Simulation summary

crystal  symmetry  system  experiment  theory  remark  result
Pb2Cu(BO3)2  P2_1/c  -  -  DFT-r2SCAN  -  ΔHf -1.82 eV/atom
Sc2Pt3Si5  Ibam  (101)-oriented surface  -  the study of a molecule's splitting in DFT (r²SCAN, on a path from the gas that only a learned potential relaxed)  on (101)  activation barrier Ea for dissociative adsorption of H2S(g) calculated with the r2SCAN functional 0.00 eV
bridgmanite (MgSiO3)  Pnma  -  volume = 8.13 Å³/atom (diffraction)  DFT-r2SCAN  -  volume per atom 8.1 Å^3/atom
cubic double perovskite Ba2MgWO6  -  neutral V_O  -  DFT-r2SCAN  -  total magnetic moment change ΔM upon vacancy formation 0.00 μ_B
Zr4Cu2O  Fd-3m  -  -  DFT-r2SCAN  -  maximum local moment m_max 0.14 μ_B; magnetic polarization J 0.12 T; Fermi-level spin polarization magnitude 14 %; energy advantage of parallel spin alignment over the best alternative arrangement 15 meV per magnetic atom
Pb2AuI7  P-1  -  -  r²SCAN+rVV10  -  magnetization M 0.00 Bohr magnetons per atom
Li2MnZr6Cl15  I4/mmm  (100) surface  -  the study of adsorption in HSE06 (starting from r²SCAN+rVV10's structures)  -  HSE06 adsorption energy of CO -0.34 eV
Mg15SnTa8N24  P1  -  -  r²SCANh  -  calculated fundamental gap including spin–orbit effects 2.12 eV; mass per unit volume 5.86 g cm⁻³; formation energy with respect to competing phases 108 meV/atom
Rb3TaSe4  Pnma  -  -  r²SCAN+rVV10  -  volume per atom 34.8 Å^3/atom
Sb2Se2S  R-3m  -  -  r²SCAN+D4  -  volume per atom 26.4 Å^3/atom
Fe5Ni7  C2/m  -  -  DFT-r2SCAN  -  lowest antisite pair formation energy 0.02 eV
CsNaS  P4/nmm  -  -  r²SCAN+rVV10  -  mass per unit volume 3.52 g cm⁻³; formation energy with respect to competing phases -48 meV/atom; cohesive energy of the solid 2.99 eV/atom
SnGe3O8  Immm  -  -  derived from a search for surface states (r²SCAN)  may differ on a face or cut of like energy  semilocal Eg(surface)/Eg(bulk) 78 %
La3Cu3Sb4  I-43d  -  -  evGW0 from r²SCAN  -  Eg^dir (evGW₀) 0.69 eV
rock-salt SrO  -  -  band gap = 5.77 eV  r²SCAN0  -  calculated bandgap 5.85 eV
TaCo2B4  Immm  (112)-oriented surface, nonmagnetic calculation  -  DFT-r2SCAN  -  work function Φ 4.87 eV